Computed values

* Al₄Se₃S in P3m1, #156, (0001)-plane biaxial strain: +3%, cell clamped out of plane: DFT-r2SCAN direction-averaged hole mass mh (harmonic mean) 0.519 mₑ
* rock-salt SnSe in Fm-3m: DFT-PBEsol polycrystalline shear wave velocity 2.285 km/s, Debye temperature from elastic constants 254.6 K [measured: SnSe (Pnma): transverse speed of sound = 1250 m/s (ultrasonic pulse echo); SnSe (phase not stated): Debye temperature = 210 K (80 K)]
* GaB₂N₂P in P3m1, #156: PET-OMat-S (machine-learned potential) frequency of the lowest Γ-point optical mode (negative values denote imaginary frequencies) 108.8 cm-1
* alpha-NaOH in Cmcm, #63: PET-OMat-S (machine-learned potential) (remark: without LO-TO splitting) maximum zone-center phonon frequency (no LO-TO splitting) 3723 cm-1
* Be₂CGe in P6₃/mmc, #194: PET-OMat-S (machine-learned potential) (remark: doubtful: it relaxed to a cell whose proportions differ from the given one's by over 8%) V/N 12.2 Å³ per atom
* YLuTa₂O₈ in C2, #5, under biaxial strain of +2.4% in the (001) plane: MACE-MPA-0 (machine-learned potential) V/N 12.6 Å³ per atom
* CoNi₃Si₈ in Pmmm, #47, under biaxial strain of -2% in the (001) plane: GFN1-xTB (tight binding) V/N 14.3 Å³ per atom
* BaCaTi₂O₆ in Amm2, #38, under biaxial strain of +1% in the (001) plane: DFT-PBE a 7.921 Å, lattice constant b 5.690 Å, c 5.678 Å, ρ_calc 4.790 g/cm³, average nearest-neighbor distance ⟨dNN⟩ 2.029 Å, minimum first-shell distance around Ba 2.755 Å
* RuCo₃Si₈ in C2/m, #12: r²SCAN+rVV10 calculated Eg 0.00 eV
* ScHf₂TaO₈ in I4̄, #82, under biaxial strain of +1% in the (001) plane: PET-OMat-S (machine-learned potential) ΔE vs. the undeformed cell 3.061 meV/atom, mean in-plane stress σ∥ (positive = tensile) 4.321 GPa
* La₂ZnVO₆ in P4/mmm, #123: DFT-PBEsol ρ_calc 6.963 g/cm³, average nearest-neighbor distance ⟨dNN⟩ 2.053 Å, a 3.844 Å, c 7.910 Å, mean distance between the zinc site and the 6 closest atoms 1.974 Å
* Ge₂InScTe₅ in P3m1, #156: DFT-PBE average DOS within approximately ±0.2 eV of the Fermi level 0.417 states/eV per atom
* Au3TaS2Te2 in Cmm2, -0.8% biaxial strain in the (010) plane: DFT-r2SCAN direction-averaged hole mass mh (harmonic mean) 0.357 mₑ, ΔE vs. the undeformed cell 0.839 meV/atom, mean in-plane stress σ∥ (positive = tensile) -0.605 GPa
* B8 FeO, +4.5% axial strain in the [112̄0] direction: DFT-HSE06 (remark: doubtful: the cells may be in different spin or electronic states, so their differences needn't come from the stated change) largest atomic spin magnetic moment 3.431 μ_B [measured: FeO (Fm-3m): ordered moment = 4.03 μB (for Fe, for the composition Fe₀.₉₉O, at 8 K, by neutron diffraction, on a powder)]
* GeSi₂C₃ in P3m1, #156: DFT-PBEsol calculated Eg 1.23 eV
* PdPt2Ni3Si6 in P4mm: optB88-vdW V/N 13.6 Å³ per atom
* GeSb in F-43m: PW91 Fermi-level density of states 1.129 states/eV per atom, Fermi-surface average of vF 4.535 10⁵ m/s
* Ce₂CoZrO₆ in Fm3̄m, #225: DFT-PBE E_form -2.59 eV per atom
* ZrTiN₂ in P2/m, #10, +2.4% axial strain in the [001] direction: MACE-MPA-0 (machine-learned potential) V/N 11.1 Å³ per atom
* TaWSe₄, nanosheet: rSCAN work function Φ 5.50 eV
* AlSb in F-43m, -2.4% uniaxial strain along [110], other dimensions held: DFT (LDA) calculated Eg 0.96 eV [measured: unstrained AlSb (F-43m): band gap = 1.62 eV (300 K)]
* PbSrFeBiO6 in F-43m, at 3 GPa: CHGNet 0.3.0 (machine-learned potential) (remark: not the ground state) V/N 13.7 Å³ per atom
* In₃Au₂AlSb₆ in C222, #21: DFT-r2SCAN V/N 32.1 Å³ per atom
* L12 Ag3Mg in Pm-3m: DFT-PBE Fermi-surface average of vF 12.02 10⁵ m/s, shear modulus (VRH average) 27.40 GPa, aggregate Young's modulus Y (VRH) 73.58 GPa, c11 96.92 GPa, c12 68.57 GPa, c44 42.50 GPa
* alumotantite (AlTaO₄), under biaxial strain of +0.5% in the (010) plane: PET-MAD-S 1.6 (machine-learned potential) V/N 10.1 Å³ per atom [measured: unstrained AlTaO4 (Pbcn): volume = 10.06 Å³/atom (diffraction)]
* Hg₄SSeTe₂ in P4/mmm, #123: r²SCAN+rVV10 (remark: doubtful: it includes the strain energy of another functional's geometry) E_form -0.04 eV per atom
* Al3PAsSb in P3m1: DFT-r2SCAN shear modulus (VRH average) 41.52 GPa, aggregate Young's modulus Y (VRH) 104.2 GPa, c11 132.4 GPa, c12 42.00 GPa, c13 35.79 GPa
* W₄S₃Se₄Te in Cm, #8, +1.6% axial strain in the [010] direction: r²SCAN+D3(BJ) a 26.71 Å, lattice constant b 3.329 Å, c 5.646 Å, ρ_calc 8.621 g/cm³, average nearest-neighbor distance ⟨dNN⟩ 2.471 Å, minimum first-shell distance around Te 2.693 Å
* Lu₄Fe₃C₆ in R3̄m, #166: DFT-PBE V/N 13.5 Å³ per atom
* Nd₂CrSbO₆ in I4mm, #107: PBE+U E_form -2.68 eV per atom
* ZrNbF₆ in Fm3̄m, #225: DFT-PBE average DOS within approximately ±0.2 eV of the Fermi level 1.062 states/eV per atom
* Y3GaN4 in R-3m: SCAN (remark: doubtful: it includes the strain energy of another functional's geometry) E_form -1.49 eV per atom